First-principles data

Formula  Symmetry  Case  Theory  Result  measured
BaMn2Bi2  I4/mmm  at 1 GPa  HSE06  calculated minimum direct band gap 0.839 eV; largest on-site spin moment 4.577 μ_B  BaMn2Bi2 (I4/mmm): ordered moment 3.83 μB (for Mn, at 4 K, by neutron diffraction, on a single crystal)
Hf₂NbSi  P4/mmm  constrained to the Hf₂NbGa lattice  HSE06  calculated band gap 0.00 eV  -
SnGe₃S₂Se₂  R3m  -1.5% biaxial strain in (0001), no Poisson relaxation  PBEsol  mean nearest-neighbour distance 2.649 Å; d_min(Se–first shell) 2.652 Å; largest Se–ligand distance in the first coordination shell 2.878 Å  -
Y₂PtGa  Amm2  -  PET-OMat-S (machine-learned potential)  atomic volume 23.0 Å³/atom  -